DFT results

1. Al2Sc2SiC3O2 (P3m1): DFT (r2SCAN) theoretical direct gap Eg^dir 1.13 eV
2. Pb2BO3I (P321): hybrid DFT (HSE06) theoretical direct gap Eg^dir 4.05 eV
3. OsPdAs4 (Fdd2): hybrid DFT (HSE06) theoretical direct gap Eg^dir 0.79 eV
4. In2YbSe4 (Cccm): r²SCAN+rVV10 theoretical direct gap Eg^dir 0.06 eV
5. SrB2S4 (Cc): hybrid DFT (HSE06) theoretical direct gap Eg^dir 3.33 eV
6. AgSrAs (P6_3/mmc): hybrid DFT (HSE06) theoretical direct gap Eg^dir 0.43 eV
7. TeO3 (R-3c): hybrid DFT (HSE06) theoretical direct gap Eg^dir 2.95 eV
8. chalcopyrite-type zinc tin antimonide: hybrid DFT (HSE06) theoretical direct gap Eg^dir 0.49 eV [measured: band gap 0.4 eV]
9. Ti12Hg7Sr5O36 (Imm2): hybrid DFT (HSE06) theoretical direct gap Eg^dir 3.40 eV
10. Cu2CaS2 (P-3m1): hybrid DFT (HSE06) theoretical direct gap Eg^dir 2.48 eV
11. SnICl (Imma): hybrid DFT (HSE06) theoretical direct gap Eg^dir 1.63 eV
12. BaRh2Ge4S6 (Pbca): hybrid DFT (HSE06) theoretical direct gap Eg^dir 2.06 eV